Computed values

rhombohedral Sb (space group R-3m) by PET-OMAD-S (machine-learned potential) -> volume 29.8 Å³/atom [measured: volume 29.96 Å³/atom (4 K, diffraction)]